PBEsol with the coupling to phonons predicts that LiZnAl2 (P4/mmm) has an electronic specific heat coefficient γ of 3.80 mJ/(mol K²).

HSE06 predicts that NaSc(SeO3)2 (Pnma, No. 62) has a calculated band-gap energy of 5.38 eV. In the lab, NaSc(SeO3)2 (Pnma) shows an optical gap of 5.5 eV (298 K, UV-vis diffuse reflectance).

r2SCAN gives the calcium tin nitride CaSn$_2$N$_2$ (P$\bar{3}$m1, no. 164) an ion-clamped dielectric constant of 8.77, a min. optical phonon freq. (Γ point) of 65 cm-1, a highest Γ-point phonon frequency including LO–TO splitting of 566 cm-1 and an average frequency ω$_{avg}$ of the polar lattice vibrations of 307 cm-1.

r2SCAN gives the silver copper tantalum sulfide Ag$_2$CuTaS$_4$ (P$\bar{4}$2m, no. 111) a dn_avg/dP of 36.06 10⁻³ per GPa, a highest photoelastic stress coefficient of 81.2 per TPa and a highest AO figure of merit for longitudinal acoustic waves of 82.49 10⁻¹⁵ s³/kg.

r2SCAN gives the cesium lithium thallium fluoride Cs$_2$LiTlF$_6$ (P$\bar{3}$m1, no. 164) a ρ of 5.16 g/cm^3, a decomposition energy ΔE$_d$ (compound minus competing phases) of 44 meV atom⁻¹ and an atomization energy per atom of 3.68 eV per atom.

GW (G₀W₀@r2SCAN) predicts that the barium calcium silicide BaCaSi (Pnma, no. 62) (start: r²SCAN) has a calculated band-gap energy of 0.73 eV.

r2SCAN gives CaIn$_2$Sn intermetallic (I4/mmm, no. 139) a total solar absorptance of a smooth, flat surface of 24 %, a −Re(ε)/Im(ε) at a wavelength of 532 nm of 0.99, a power reflection coefficient at 532 nm of 75 %, a visible light transmittance of a film 10 nm thick of 16 % and a reflectance difference between polarizations at 532 nm of 11 points.

a learned potential, Reuss's bound at 300 K, on a structure that the potential relaxed and DFT didn't gives MgRuSb (P4/nmm) a MLIP-predicted bulk modulus (Reuss average) at 300 K of 94.4 GPa.

r2SCAN gives the niobium rhenium boride NbReB$_2$ (Amm2, no. 38) a ρ of 11.80 g/cm^3, a decomposition energy ΔE$_d$ (compound minus competing phases) of 107 meV atom⁻¹, an atomization energy per atom of 7.10 eV per atom and a density of states at the Fermi level of 0.41 per eV per atom.

r2SCAN predicts that YbGa (Cmcm) has an electrical resistivity due to phonon scattering at 300 K in the direction of highest conductivity, calculated with r²SCAN of 26.64 μΩ cm, a r2SCAN electrical resistivity anisotropy ratio (max/min) of 3.24, a ρ$_{ph}$(77 K) from Ziman's resistivity formula of 8.64 μΩ cm, a phonon-limited (1/ρ)(dρ/dT) at T = 300 K from r2SCAN of 0.343 % per K, an electron transport lifetime τ$_{tr}$ at 300 K (Drude model, r2SCAN) of 10.9 fs and a ħω_p (r²SCAN) of 3.35 eV.

r2SCAN gives the lithium barium calcium arsenide Li$_4$Ba$_3$CaAs$_4$ (P6$_3$/mmc, no. 194) an E$_{form}$ of -1.16 eV per atom.

HSE06 gives B$_2$TeSe$_4$ (I4/m, no. 87) a calculated band-gap energy of 1.77 eV.

r2SCAN predicts that the scandium rhodium germanide ScRhGe$_2$ (Pbam, no. 55) has a net magnetic moment μ of 0.00 μB/atom.

r2SCAN gives the vanadium aluminum boride V$_8$Al$_3$B$_6$ (Cmmm, no. 65) a shear modulus of elasticity of 145.4 GPa and a Young's modulus of 345 GPa.

r2SCAN predicts that perovskite CaPdH3 (Pm-3m) has an electrical resistivity due to phonon scattering at 300 K in the direction of highest conductivity, calculated with r²SCAN of 4.28 μΩ cm, a r2SCAN electrical resistivity anisotropy ratio (max/min) of 1, a ρ$_{ph}$(77 K) from Ziman's formula with r2SCAN of 0.17 μΩ cm, a phonon-limited temperature coefficient of resistivity α (300 K) of 0.78 % per K, an electron transport lifetime τ$_{tr}$ at 300 K (Drude model, r2SCAN) of 34.4 fs and a ħω_p (r²SCAN) of 5.76 eV.

r2SCAN gives the holmium hafnium tantalum carbide HoHf$_3$TaC$_5$ (R3m, no. 160) a ρ of 12.29 g/cm^3, a decomposition energy ΔE$_d$ (compound minus competing phases) of 35 meV atom⁻¹ and a density of states at the Fermi level of 0.15 per eV per atom.

PBEsol, harmonic predicts that chalcopyrite silver aluminum ditelluride has a lowest Γ-point optical phonon frequency (PBEsol, negative if imaginary) of 32 cm-1, a highest zone-centre vibrational frequency in PBEsol neglecting LO–TO splitting of 311 cm-1, a lowest phonon frequency at cell-doubling q-points (PBEsol, negative if imaginary) of 28 cm-1, a PBEsol frequency of the most unstable phonon mode (negative, or 0 if no mode is unstable) of 0 cm-1, a maximum phonon frequency (PBEsol) of 327 cm-1 and a mean vibrational frequency calculated with the PBEsol functional of 143 cm-1.

r2SCAN+rVV10, averaged at 300 K predicts that MnSbO$_4$ (Cmmm, no. 65) has an avg. m$_h$* of 4.05 m_e.

G₀W₀@r2SCAN (with r2SCAN's spin-orbit coupling added) gives cubic caesium tin bromide a calculated smallest direct gap from G0W0 with spin-orbit coupling of 0.83 eV and a calculated energy of the minimum direct gap above E$_g$ in G₀W₀ with SO coupling of 0.00 eV.

HSE06 predicts that the sodium gold sulfide NaAuS (Cmcm, no. 63) has a calculated E$_g$^dir of 3.25 eV, a ρ of 5.81 g/cm^3 and a decomposition energy ΔE$_d$ (compound minus competing phases) of 24 meV atom⁻¹.

r2SCAN+rVV10 gives C14 Laves phase ScRe$_2$ a volume of 17.0 Å³/atom. As measured, it has a volume of 17.23 Å³/atom (diffraction).

r2SCAN gives Ta$_2$Nb intermetallic (Cmme, no. 67) an E$_{form}$ of 0.00 eV per atom.

r2SCAN gives strontium thiocyanate (C2/m, no. 12) a ρ of 2.41 g/cm^3 and an atomization energy per atom of 5.17 eV per atom.

r2SCAN+rVV10 predicts that the lithium gold iodide Li$_2$AuI$_3$ (P$\bar{4}$2$_1$m, no. 113) has a volume of 32.7 Å³/atom.

r2SCAN predicts that RbSbS$_2$ (C2/c, no. 15) has a net magnetic moment μ of 0.00 μB/atom.

r2SCAN+rVV10, for the best-conducting or the mean polarisation predicts that Na$_2$CN (R3m, no. 160) has a photon energy at which the imaginary part of the interband dielectric function reaches 1 (highest-conductivity polarization or polarization average) of 1.14 eV and a lowest plasmon energy ħω_p (highest-conductivity or averaged polarization) of 3.09 eV.

r2SCAN predicts that indium monochloride (P6$_3$mc, no. 186) has a ρ of 3.44 g/cm^3, a decomposition energy ΔE$_d$ (compound minus competing phases) of 116 meV atom⁻¹ and an atomization energy per atom of 2.71 eV per atom. As measured, InCl (P213) has a cohesive energy of 2.95 eV per atom. As measured, InCl (phase not stated) has a density of 4.19 g/cm³ (cubic).

HSE06 predicts that Rb$_3$Ta$_3$O$_6$(BO$_3$)$_2$ (P$\bar{6}$2m, no. 189) has a calculated E$_g$^dir of 4.37 eV.

HSE06, of the electrons alone, at long wavelengths gives Li$_4$(CN$_2$)F$_2$ (R$\bar{3}$m, no. 166) an optical birefringence of 0.143 and an optical refractive index of 1.489.

PBEsol gives MoO$_3$·H$_2$O (C2, no. 5) a calculated band-gap energy of 1.81 eV.

r2SCAN gives the niobium boride Nb$_3$B$_4$ (Immm, no. 71) an E$_{form}$ of -0.84 eV per atom.

r2SCAN+U predicts that layered LiVO2 (R-3m) (remark: the magnetic order is undecided) has a largest site-resolved magnetic moment of 1.48 μB and a μ_0M_s of 0.00 T.